Calculated properties

LaPd2Ga (space group P63/mmc) was studied in GGA-PBEsol, where its density of electronic states g(E) within roughly 0.2 eV on either side of the Fermi level equals 0.505 states/eV per atom, its G_VRH equals 34.30 GPa, its Hill-averaged Young's modulus equals 92.13 GPa, its elastic constant C11 equals 166.1 GPa, its elastic constant C12 equals 90.23 GPa and its elastic constant C13 equals 67.13 GPa.
Within HSE, Sc₂InAlN₄ (space group Pm, monoclinic) (uniaxial [010] strain of -2%) is found to have a computed min. direct gap of 3.133 eV.
Si₂CN₄ (space group Aea2, orthorhombic) (ε_biax = -1% in the (001) plane) was studied in r2SCAN+D4, where its ε_s equals 6.4.
ScBr2I (space group C2/m) (on the lattice of TlBr2I) was studied in rev-vdW-DF2, where its min. optical phonon freq. at Γ (imag. as negative) equals -160.7 cm⁻¹.
Within HSE, CuNi₅B₆ (space group Cm, monoclinic) is found to have a ΔH_f of 0.01 eV per atom.
In the lab, GaTe (monoclinic, C2/m) shows a highest zone-centre phonon of 283.8 cm⁻¹ (angle-resolved polarized Raman). rock-salt GaTe (space group Fm-3m) was studied in r²SCAN (remark: without LO-TO splitting), where its maximum zone-center phonon frequency (no LO-TO splitting) equals 69 cm⁻¹.
ZnHgSeTe (space group P3m1) (-1.5% biaxial strain in the (001) plane) was studied in r²SCAN, where its energy relative to the unstrained structure equals 3.642 meV atom⁻¹ and its ⟨σ_∥⟩ (tension positive) equals -1.354 GPa.
Sb₂Se₂BrCl (space group Pm, monoclinic) was studied in PET-OMat-S+D3(BJ) (machine-learned potential), where its Γ-point frequency of the computational cell's topmost phonon branch equals 219.3 cm⁻¹ and its E_mix (ref. SbSeCl and SbSeBr, both P3m1) equals 0.936 meV atom⁻¹.
When CsAgBr2 (Cmcm) is measured, the volume is 33.86 Å³/atom (diffraction). Within PET-OMAD-S (machine-learned potential), CsAgBr₂ (space group R-3m, rhombohedral) is found to have a volume per atom of 31.8 Å³/atom.
Within r²SCAN, ZnGa₂SeSTe₂ (space group P1, triclinic) is found to have an ε_s of 10.7.
In experiments on unstrained BaMoO4 (I41/a), the volume is 16.67 Å³/atom (298 K, diffraction). Within r²SCAN, scheelite-type barium molybdate (ε_biax = -0.75% in the (001) plane) is found to have a volume per atom of 16.6 Å³/atom.
β-copper aluminum oxide was studied in r²SCAN, where its G_VRH equals 44.27 GPa, its Hill-averaged Young's modulus equals 118.2 GPa, its Voigt-Reuss-Hill Poisson ratio ν_VRH equals 0.335, its v_L (polycrystal) equals 6.202 km/s and its polycrystalline transverse sound velocity equals 3.091 km/s.
BePbZn₂S₄ (space group I-42m, tetragonal) was studied in PET-OMat-S (machine-learned potential), where its ΔH_f equals -0.69 eV per atom.
Within r2SCAN+D3(BJ), Ba₂MgB₂S₆ (space group C2/m, monoclinic) is found to have a m_e* of 0.71 m0.
Within PET-MAD-S 1.6 (machine-learned potential), TiSiSb (space group P4/nmm, tetragonal) is found to have a bulk modulus B_0 of 103 GPa.
SrLi₂GeS₂Se₂ (space group C2, monoclinic) (ε_biax = -2% in the (001) plane) was studied in r²SCAN, where its lattice parameter a equals 10.17 Å, its length of lattice vector b equals 6.594 Å, its c-axis lattice parameter equals 6.738 Å, its theoretical density equals 3.720 g/cc, its avg. NN distance r_NN equals 2.407 Å and its shortest center-to-vertex distance in the Sr coordination polyhedron equals 3.124 Å.
Within r²SCAN, AgCu₂I₄ (space group P-42m, tetragonal) (ε_biax = -2.4% in the (001) plane) is found to have a lattice parameter a of 5.843 Å, a c-axis lattice parameter of 6.587 Å, a theoretical density of 5.483 g/cc, an avg. NN distance r_NN of 2.611 Å, a shortest center-to-vertex distance in the Ag coordination polyhedron of 2.793 Å and a maximum first-shell Ag–neighbour separation r_max of 2.793 Å.
Zn₂GeTe₄ (space group I-4, tetragonal) was studied in vdW-DF3-opt2 (remark: doubtful: the gap is so narrow that the bands may be crossed or inverted), where its computed band-gap energy equals 0.09 eV.
CsInI₂ (space group C2/c, monoclinic) was studied in r²SCAN, where its direction-averaged optical dielectric constant equals 3.672 and its polarization-averaged long-wavelength refractive index equals 1.916.
Experiment gives unstrained Sn (I41/amd) a volume of 27.05 Å³/atom (diffraction). Within r²SCAN, beta-tin (uniaxial [001] strain of -0.5%) is found to have a volume per atom of 27.5 Å³/atom.
Within rVV10, Pt3SeS3Te2 (space group P3m1) (-2.4% biaxial strain in the (0001) plane) (remark: without LO-TO splitting) is found to have a maximum zone-center phonon frequency (no LO-TO splitting) of 297 cm⁻¹.
Within HISS, RbSnInBr5Cl (space group P1) is found to have a G_VRH of 4.20 GPa, a Hill-averaged Young's modulus of 10.90 GPa, a Voigt-Reuss-Hill Poisson ratio ν_VRH of 0.297, a v_L (polycrystal) of 1.982 km/s, a polycrystalline transverse sound velocity of 1.064 km/s and a Debye temperature from elastic constants of 105.7 K.
Sc₄Se₃STe₂ (space group C2, monoclinic) (ε_biax = -2% in the (010) plane) was studied in GGA-PBEsol, where its energy relative to the unstrained structure equals 8.392 meV atom⁻¹ and its ⟨σ_∥⟩ (tension positive) equals -2.735 GPa.
Within HSE, Sr₂LaNbO₆ (space group Fm-3m, cubic) is found to have a ΔH_f of -3.04 eV per atom.
In₄P₂AsSb (space group P3m1, trigonal) ((0001)-plane biaxial strain: -3%, cell clamped out of plane) was studied in PET-OMAD-S (machine-learned potential), where its energy relative to the unstrained structure equals 21.21 meV atom⁻¹ and its ⟨σ_∥⟩ (tension positive) equals -4.307 GPa.
ordered Cd₀.₆Hg₀.₄S (space group R3m, rhombohedral) (uniaxial [0001] strain of -2%) was studied in MS0, where its energy relative to the unstrained structure equals 2.379 meV atom⁻¹ and its axial stress under uniaxial loading (tensile positive) equals -1.285 GPa.
In experiments on CdSiP2 (I-42d), the smallest direct gap is 2.75 eV (chalcopyrite, 300 K, A, B, C transitions unresolved, electroreflectance). Within DD-PBE0+SOC, chalcopyrite cadmium silicon phosphide is found to have a computed min. direct gap of 1.891 eV.
Ca2Zr2PbGeO10 (space group P1) was studied in GGA-PBEsol (remark: doubtful), where its orientationally averaged effective hole mass (harmonic average) equals 3.032 m0.
Ni₃Ge (space group P6₃/mmc, hexagonal) (uniaxial [1-100] strain of +1.2%) was studied in GGA-PBEsol, where its volume per atom equals 11.0 Å³/atom.
KSrP (space group F-43m) was studied in GGA-PBEsol, where its ε_s equals 9.9.
CdZnSi₂SbP₃ (space group P1, triclinic) was studied in GGA-PBEsol, where its orientationally averaged effective hole mass (harmonic average) equals 0.219 m0, its G_VRH equals 40.10 GPa, its Hill-averaged Young's modulus equals 102.3 GPa, its Γ-point frequency of the computational cell's topmost phonon branch equals 466.1 cm⁻¹, its E_mix (ref. CdZnSi₂P₄ and CdZnSi₂Sb₄, both I-4) equals 36.31 meV atom⁻¹ and its Voigt-Reuss-Hill Poisson ratio ν_VRH equals 0.275.
Within B3PW91, MgHg₇SSe₇ (space group P3m1, trigonal) is found to have a computed band-gap energy of 0.28 eV.